DFT results

| Formula | Symmetry | Case | lab value | Theory | Remark | Result |
|---|---|---|---|---|---|---|
| cubic Zr3V3C | Fd-3m | - | - | r²SCAN | without LO-TO splitting | highest optical phonon frequency at Γ 560 cm⁻¹ |
| AgMgGaTe3 | Cm | - | - | r2SCAN+rVV10 | without LO-TO splitting | highest optical phonon frequency at Γ 269 cm⁻¹ |
| tetragonal AgFeOSe | P4/nmm | - | - | r²SCAN | has imaginary modes; may be too low, without LO-TO splitting | maximum phonon frequency 576 cm⁻¹ |
| iseite (Mn2Mo3O8) | - | - | - | r2SCAN+U | - | one-dimensional rms displacement of Mn atoms at 0 K 0.042 Å; one-dimensional rms displacement of Mo atoms at 0 K 0.030 Å; one-dimensional rms displacement of O atoms at 0 K 0.053 Å |
| orthorhombic ZrNiGe | Pnma | holes | - | HSE06+SOC | - | thermopower S with 1e+18 carriers/cm³ at 600 K -29 uV/K; thermopower S with 1e+19 carriers/cm³ at 600 K -29 uV/K; thermopower S with 1e+20 carriers/cm³ at 600 K -21 uV/K; thermopower S with 1e+21 carriers/cm³ at 600 K 45 uV/K |
| monoclinic ordered Mg0.5Hg0.5Se | Cm | - | - | r2SCAN+rVV10 and r2SCAN | - | Raman shift Δν̃ of the most intense peak 55 cm⁻¹; area % of the strongest Raman peak 55; absolute Raman scattering efficiency of the strongest line 1300 ×10⁻⁹ per cm per sr; combined scattering efficiency of all Raman-active modes 2300 ×10⁻⁹ per cm per sr; isotropic average of the electronic dielectric tensor 6.66 |
| orthorhombic Y2Si2O7 | Pnma | holes | - | HSE06+SOC | - | thermopower S with 1e+18 carriers/cm³ at 600 K 753 uV/K; thermopower S with 1e+19 carriers/cm³ at 600 K 555 uV/K; thermopower S with 1e+20 carriers/cm³ at 600 K 356 uV/K; thermopower S with 1e+21 carriers/cm³ at 600 K 155 uV/K |
| Gd2W4O15 | P21/c | - | - | r²SCAN | - | NN W–O separation 1.76 Å; NN Gd–O separation 2.30 Å |
| hexagonal Al5C3N | P63/mmc | - | - | r²SCAN | - | Ps 0.0 μC/cm² |
| rocksalt SnS | - | - | SnS (Pnma): bulk modulus 36.6 GPa (synchrotron powder XRD under pressure) | r²SCAN | - | B0 58 GPa |
| cubic CdZrF6 | Fm-3m | electrons in the conduction band | - | HSE06+SOC | - | maximum power factor divided by relaxation time at 300 K 3.4 ×10¹⁰ W/(m K² s); maximum power factor divided by relaxation time at 600 K 9.9 ×10¹⁰ W/(m K² s); maximum power factor divided by relaxation time at 900 K 19 ×10¹⁰ W/(m K² s) |
| orthorhombic Ca3TaN3 | Cmcm | - | - | r²SCAN | - | one-dimensional rms displacement of Ca atoms at 0 K 0.048 Å; one-dimensional rms displacement of Ta atoms at 0 K 0.029 Å; one-dimensional rms displacement of N atoms at 0 K 0.061 Å |